## NiCo₂Se₄ (space group Fd3̄m, cubic)
DFT (PBEsol) results
mean density of states in a window of roughly ±0.4 eV centred on E_F: 0.501 states/eV per atom

## ordered Sn₀.₁₂₅Ge₀.₁₂₅Si₀.₇₅O₂ (space group C2, monoclinic)
PBE+D3(BJ) results
electron band mass: 0.77 m_0

## ScVSe₂Te₂ (space group P6̄m2, hexagonal)
PET-OMat-S (machine-learned potential) results
remark: doubtful: it includes the strain energy of another functional's geometry
E_form: -0.69 eV atom⁻¹

## MnFeCoNi (space group Pmm2), +1.6% uniaxial strain along [100]
DFT (PBEsol) results
total magnetic moment per atom: 0.00 μB/atom
measured: unstrained MnFeCoNi (fcc, Fm-3m): saturation moment per atom = 0.19 μB (as-cast, not at 0 K)

## In₄Br₇ (space group R3̄m, rhombohedral)
DFT (LDA) results
calculated bandgap: 1.84 eV

## Sn5C3 (space group Cm)
DFT (r2SCAN) results
mean distance d_avg of the 4 nearest atoms from the C site: 2.283 Å

## Cs₂HgTe₂ (space group Pbam, orthorhombic), on the lattice of Cs2HgSe2
PBE+D3(BJ) results
electron band mass: 0.45 m_0

## Sn2SSe, sheet, +2.4% uniaxial strain along a shortest lattice vector, other dimensions held
HSE06@PBE results
calculated bandgap: 1.22 eV

## Na2TaNbO6 (space group P4/mmm)
optB88-vdW results
remark: doubtful
reciprocal of the direction-averaged inverse hole effective mass: 1.633 m_0

## sodium gallate (NaGaO₂) (space group P3m1, trigonal)
hybrid DFT (HSE06) results
calculated minimum direct band gap: 1.675 eV

## Gd₁₄Pb₃P₁₂ (space group R3, rhombohedral)
PBE+U results
volume: 24.3 A^3/atom

## Sb2Se3 (space group Pnma)
PBE+D3(BJ) results
remark: doubtful: the k-points may have missed a band edge, or a crossing of bands
calculated bandgap: 0.82 eV
measured: band gap = 1.2 eV (orthorhombic, 0 K, approximate)

## ordered MgHf₀.₅Zr₀.₅O₃ (space group P4/mmm, tetragonal)
DFT (PBE) results
calculated bandgap: 0.70 eV

## ordered Ni₂Ge₀.₂₅Si₀.₇₅ (space group Imm2, orthorhombic), at 4 GPa
DFT (PBEsol) results
lattice constant a: 3.875 Å
unit-cell parameter b: 9.810 Å
c: 6.719 Å
volumetric mass density: 8.146 g/cc
mean nearest-neighbor separation: 2.299 Å

## CZTS (Cu₂ZnSnS₄) (space group I4̄, tetragonal), +1% biaxial strain in the (001) plane
CHGNet 0.3.0 (machine-learned potential) results
energy difference ΔE with respect to the unstrained lattice: 0.635 meV atom⁻¹
average in-plane stress (tensile positive): 0.432 GPa

## ordered Zr₀.₅Ti₀.₅O₂ (space group P2₁/m, monoclinic)
DFT (PBE) results
remark: doubtful: it includes the strain energy of another functional's geometry
E_form: -3.21 eV atom⁻¹
measured: ZrTiO4 (Pbcn): formation enthalpy = -2024.1 kJ/mol (298 K)

## BaZnO2 (space group P3m1), at 0.5 GPa
rigid-ion Morse (force field) results
remark: doubtful: it relaxed to a cell whose proportions differ from the given one's by over 8%
single-crystal elastic constant C11: 22.74 GPa
single-crystal elastic constant C12: 66.24 GPa
single-crystal elastic constant C13: 42.91 GPa
single-crystal elastic constant C33: 183.0 GPa
single-crystal elastic constant C44: -163.3 GPa

## ZrSnSe₄, 2D form, +4.8% uniaxial strain in its plane, at right angles to a shortest lattice vector
DFT (r2SCAN) results
mean density of states in a window of roughly ±0.2 eV centred on E_F: 0.167 states/eV per atom

## SnSi₁₁ (space group Pmm2, orthorhombic)
GFN1-xTB (tight binding) results
volume: 22.6 A^3/atom

## V₄Al₆O₁₅ (space group P1, triclinic)
PBE+U results
largest local spin magnetic moment μ_spin: 1.880 Bohr magnetons

## α-quartz silica (space group P3₂21, trigonal)
TPSS results
calculated bandgap: 6.18 eV
measured: band gap = 9.0 eV (quartz, approximate)

## TiTaC₂ (space group P2/m, monoclinic), +0.75% uniaxial strain along [001]
DFT (r2SCAN) results
mean density of states in a window of roughly ±0.4 eV centred on E_F: 0.272 states/eV per atom
energy difference ΔE with respect to the unstrained lattice: 0.910 meV atom⁻¹
longitudinal stress in uniaxial tension (+) or compression (−): 3.694 GPa

## CoNi₂TeO₆ (space group R3, rhombohedral)
DFT (PBE) results
lattice constant a: 5.164 Å
c: 13.97 Å
volumetric mass density: 6.174 g/cc
mean nearest-neighbor separation: 2.013 Å
longest Te–X distance (X = first-shell neighbor): 2.024 Å

## epsilon-indium monoselenide
GW (G₀W₀@PBE) results
calculated minimum direct band gap: 0.825 eV
measured: band gap = 1.31 eV (4 K, near-band-edge photoluminescence peak)

## TiSiC₂ (space group Cm, monoclinic), Pm order with 50% unlike pairs
PET-OMAD-S (machine-learned potential) results
ΔE relative to the R3m configuration: -0.189 meV atom⁻¹

## LiPb (space group Fd-3m)
DFT (r2SCAN) results
volume: 25.3 A^3/atom
measured: LiPb (R-3m): volume = 22.21 Å³/atom (diffraction)

## ordered Sn₀.₅Ge₀.₅ (space group R3̄m, rhombohedral)
LDA (VWN) results
mean density of states in a window of roughly ±0.2 eV centred on E_F: 0.201 states/eV per atom
avg. Fermi velocity v_F: 5.380 10⁵ m/s

## B₂NP (space group P6̄m2, hexagonal), at 6 GPa
GFN1-xTB (tight binding) results
remark: doubtful: it relaxed to a cell whose proportions differ from the given one's by over 8%
reciprocal of the direction-averaged inverse hole effective mass: 0.205 m_0

## Fe₂CrMoO₈ (space group C2/m, monoclinic)
PBE+U results
largest local spin magnetic moment μ_spin: 3.750 Bohr magnetons

## ordered Ba₀.₅Ca₀.₅Hf₀.₅Zr₀.₅O₃ (space group F4̄3m, cubic), on the lattice of SrCaHfZrO6
DFT (PBEsol) results
calculated minimum direct band gap: 3.421 eV

## PtCoB₂ (space group Pmn2₁, orthorhombic)
MACE-MPA-0 (machine-learned potential) results
polycrystalline shear modulus in the Voigt-Reuss-Hill approximation: 63.57 GPa
Young's modulus (Voigt–Reuss–Hill average): 172.2 GPa

## Na3As-type lithium phosphide, +2% biaxial strain in the (0001) plane
DFT (r2SCAN) results
volume: 15.2 A^3/atom
measured: unstrained Li3P (P63/mmc): volume = 14.63 Å³/atom (167 K, diffraction)